{"compound": "Cs4TeHI", "space_group": "I4mm", "method": "HSEsol", "theoretical Eg [eV]": 2.86}
{"compound": "Co₂ZnAl₃(101) surface", "space_group": "P4/mmm", "system": "film thickness 10.9 Å", "method": "TASK", "magnetization M [μ_B/atom]": 0.23}
{"compound": "Sr2Au3Ga", "space_group": "Pmm2", "system": "neutral Au vacancy (next to 1 Au and 2 Ga), 24-atom cell, from the pure elements", "method": "rev-vdW-DF2", "remark": "doubtful: it includes the strain energy of another functional's geometry", "energy of formation [eV]": 1.37}
{"compound": "LiSnBr3", "system": "sheet", "method": "HSE03", "ionisation energy [eV]": 6.89}
{"compound": "Mg₁₄CrGa", "space_group": "P6̄m2", "system": "neutral interstitial H atom, 32-atom supercell, referenced to the pure elements", "method": "optB88-vdW", "remark": "doubtful: it includes the strain energy of another functional's geometry", "energy of formation [eV]": -0.15}
{"compound": "La5Pd2Au", "space_group": "I4/mcm", "method": "MS-B86bl", "electronic density of states near the Fermi level (within about 0.4 eV) [states/eV per atom]": 1.091}
{"compound": "Ca2Mg5Y", "space_group": "I4/mmm", "system": "neutral H interstitial, 32-atom cell, from the pure elements", "method": "PBEsol", "energy of formation [eV]": -0.60}
{"compound": "MgGaAlSe3Te", "space_group": "P1", "system": "neutral Ga-on-Te antisite, 35-atom cell", "method": "WC", "total spin moment ms of the cell [μ_B]": 1, "maximum spin magnetic moment on a single atom [μ_B]": 0.402}
{"compound": "Sn6GeSi3", "space_group": "R3m", "system": "neutral Si vacancy (next to 3 Si and 1 Sn), 30-atom cell", "method": "r2SCAN", "average outward relaxation of the first-neighbor shell around the defect [Å]": -0.115, "maximum displacement of a host atom from its unrelaxed position [Å]": 0.885}
{"compound": "CdZn₂SSe₂(100) surface", "space_group": "I4̄m2", "system": "film thickness 8.0 Å", "method": "HSE06", "ionisation energy [eV]": 6.23}
{"compound": "Ti₂S₃", "space_group": "R3̄", "system": "Sb substituting for S, substitution level 1/18", "method": "GFN1-xTB (tight binding)", "electronic density of states near the Fermi level (within about 0.4 eV) [states/eV per atom]": 2.603}
{"compound": "ScZr₄Co₅", "space_group": "P4/mmm", "method": "r2SCAN", "mean atomic volume [Å3/atom]": 16.4}
{"compound": "Ca₂CuO₃(100) surface", "space_group": "Immm", "system": "film thickness 6.5 Å", "method": "r2SCAN", "theoretical Eg [eV]": 0.00, "experiment": "bulk Ca2CuO3 (Immm): band gap = 1.7 eV (electron spectroscopy)"}
{"compound": "YSc₄In₃N₈", "space_group": "C2/m", "system": "neutral vacancy on the N sublattice (next to 2 In, 2 Sc and 2 Y), 32-atom supercell, referenced to the pure elements", "method": "r²SCAN+D3(BJ)", "energy of formation [eV]": 3.01}
{"compound": "MgBi₂Te₄", "space_group": "R3̄m", "system": "two-dimensional (2D) nanosheet, layer count 1", "method": "r²SCAN+D3(BJ)", "CBM depth below vacuum [eV]": 3.90}
{"compound": "CuGa₂S₃I", "space_group": "P1", "method": "r2SCAN", "remark": "doubtful", "direction-averaged hole mass mh (harmonic mean) [mₑ]": 1.188}